At the hybrid DFT (HSE06) level, Nb4AsP3 (Cm, monoclinic) shows a DOS within ~0.4 eV of E_F of 0.152 states/eV per atom.

At the LAK level, C16 NiZr2 shows a DOS within ~0.4 eV of E_F of 1.023 states/eV per atom.

According to DFT-LDA, RhIr2Ta3Zr6 (Cmmm, orthorhombic) has a DOS within ~0.4 eV of E_F of 0.903 states/eV per atom.

At the DFT (r2SCAN) level, Sn3Si2Ge2C3 (Cm, monoclinic) shows a DOS within ~0.4 eV of E_F of 0.173 states/eV per atom and a highest phonon frequency at q = 0 for the cell used in the calculation of 739.6 1/cm.

At the GAM level, La2AsSb (R-3m) shows a DOS within ~0.4 eV of E_F of 0.296 states/eV per atom.

According to hybrid DFT (HSE06), Ti6CN5 (P-31m, trigonal) has a DOS within ~0.4 eV of E_F of 0.217 states/eV per atom.

According to r2SCAN+rVV10, Sn2TaZrS4Se4 (C2/m, monoclinic) has a DOS within ~0.4 eV of E_F of 0.230 states/eV per atom and a ΔE_mix vs. P-3m1 ZrSnS2Se2 and P-3m1 TaSnS2Se2 of 0.820 meV per atom.

According to r2SCAN+SOC, Pt4Mo (I4/m, tetragonal) has a DOS within ~0.4 eV of E_F of 0.813 states/eV per atom.

At the hybrid DFT (HSE06) level, Zn3Pd3ZrMg5 (Imm2, orthorhombic) shows a DOS within ~0.4 eV of E_F of 0.356 states/eV per atom.

At the BEEF-vdW level, BiHfZn (P4/nmm, tetragonal) shows a DOS within ~0.4 eV of E_F of 0.457 states/eV per atom.

According to DFT (r2SCAN), MoN (I4/mmm, tetragonal) (in the unit cell of CrN) has a DOS within ~0.4 eV of E_F of 0.666 states/eV per atom and a highest phonon frequency at q = 0 for the cell used in the calculation of 551.3 1/cm.

At the optB88-vdW level, Al4Pd3CuZr4 (P2/m, monoclinic) (remark: doubtful: a missing or small moment may come from starting with too little spin, or none) shows a DOS within ~0.4 eV of E_F of 0.995 states/eV per atom and a largest atomic spin magnetic moment of 0.000 μB.

According to HSE12s+SOC, Mo2CrSi (Ama2, orthorhombic) has a DOS within ~0.4 eV of E_F of 0.425 states/eV per atom and a ΔE_mix vs. Pm-3n Mo3Si and Pm-3n Cr3Si of 53.32 meV per atom.

At the DFT (PBEsol) level, Zn2TiSi (C2/m, monoclinic) shows a DOS within ~0.4 eV of E_F of 0.342 states/eV per atom.

At the DFT (r2SCAN) level, Cr3V (Fm-3m, cubic) shows a DOS within ~0.4 eV of E_F of 0.578 states/eV per atom, a G_VRH of 106.0 GPa, a VRH-averaged elastic modulus E of 280.6 GPa, a highest phonon frequency at q = 0 for the cell used in the calculation of 339.1 1/cm, a ΔH_mix from the Im-3m end members V and Cr of -65.05 meV per atom and a Poisson's ratio (Voigt–Reuss–Hill average) of 0.323.

At the r2SCAN+SOC level, PbTe2 (I4/mcm, tetragonal) shows a DOS within ~0.4 eV of E_F of 0.153 states/eV per atom.

At the DFT-LDA level, Zn4La4As3P (Imm2, orthorhombic) shows a DOS within ~0.4 eV of E_F of 0.410 states/eV per atom.

At the hybrid DFT (HSE06) level, GaAlMn2LaC (P4mm, tetragonal) shows a DOS within ~0.4 eV of E_F of 0.358 states/eV per atom, a spin polarization near the Fermi level of -3.58 % and a largest atomic spin magnetic moment of 3.463 μB.

According to DFT (PBEsol), W3SnSe4Te4 (Pmm2) (on the lattice of W3VSe4Te4) has a DOS within ~0.4 eV of E_F of 0.380 states/eV per atom.

According to r2SCAN+SOC, Ti8PbGe3 (Imm2) (at 2.5 GPa) has a DOS within ~0.4 eV of E_F of 0.714 states/eV per atom.

According to hybrid DFT (HSE06), MgTi2O4 (Cmcm) has a DOS within ~0.4 eV of E_F of 0.238 states/eV per atom.

At the WC level, SnAlTa (Imma, orthorhombic) shows a DOS within ~0.4 eV of E_F of 0.443 states/eV per atom, a G_VRH of 46.51 GPa, a VRH-averaged elastic modulus E of 120.5 GPa, a highest phonon frequency at q = 0 for the cell used in the calculation of 314.3 1/cm, a Poisson's ratio (Voigt–Reuss–Hill average) of 0.295 and a polycrystalline longitudinal sound velocity of 4.469 km/s.

According to N12, Sn2MnCr3 (P4mm, tetragonal) has a DOS within ~0.4 eV of E_F of 1.099 states/eV per atom.

According to DFT (PBEsol), Mg2Er (I41/amd) has a DOS within ~0.4 eV of E_F of 2.307 states/eV per atom, a spin polarization near the Fermi level of -66.55 % and a largest atomic spin magnetic moment of 2.413 μB. When Mg2Er (P63/mmc) is measured, the ordered moment is 7.6 μB (for Er, 3.7 K, neutron powder diffraction).

According to BEEF-vdW, ZrHfB2 (Amm2, orthorhombic) has a DOS within ~0.4 eV of E_F of 0.600 states/eV per atom and a ΔE_mix vs. Cmcm HfB and Cmcm ZrB of 3.181 meV per atom.

According to PBEsol+SOC, Mn3PtC (P-4m2) has a DOS within ~0.4 eV of E_F of 0.747 states/eV per atom, a largest atomic spin magnetic moment of 2.437 μB and a largest orbital moment magnitude on any atom of 0.061 μB.

At the rMS-RPBEl level, MoSnPt2Se8 (P2/m) shows a DOS within ~0.4 eV of E_F of 0.344 states/eV per atom.

At the r2SCAN+D3(BJ) level, TiHf2Sc6Mg3 (Cmmm, orthorhombic) shows a DOS within ~0.4 eV of E_F of 0.976 states/eV per atom and a ΔE_mix vs. P4/mmm MgSc2Hf and P4/mmm MgSc2Ti of 5.521 meV per atom.

According to DFT (PBEsol), Pb2Sn2Ni (Immm, orthorhombic) has a DOS within ~0.4 eV of E_F of 0.522 states/eV per atom and a highest phonon frequency at q = 0 for the cell used in the calculation of 196.7 1/cm.

According to DFT (PBEsol), PtCuRu2O8 (Immm, orthorhombic) (-1% (100) biaxial strain) has a DOS within ~0.4 eV of E_F of 0.625 states/eV per atom, a strain energy E_s of 1.996 meV per atom and a mean in-plane stress (negative in compression) of -3.190 GPa.

At the DFT (r2SCAN) level, In2Pt4CdMgBa2 (C222, orthorhombic) shows a DOS within ~0.4 eV of E_F of 0.461 states/eV per atom, a G_VRH of 22.26 GPa, a VRH-averaged elastic modulus E of 61.08 GPa, a highest phonon frequency at q = 0 for the cell used in the calculation of 245.2 1/cm, a ΔE_mix vs. I-4m2 BaMgPt2In and I-4m2 BaCdPt2In of -2.772 meV per atom and a Poisson's ratio (Voigt–Reuss–Hill average) of 0.372.

According to hybrid DFT (HSE06), V2ZrN3 (P4/nmm, tetragonal) has a DOS within ~0.4 eV of E_F of 0.403 states/eV per atom.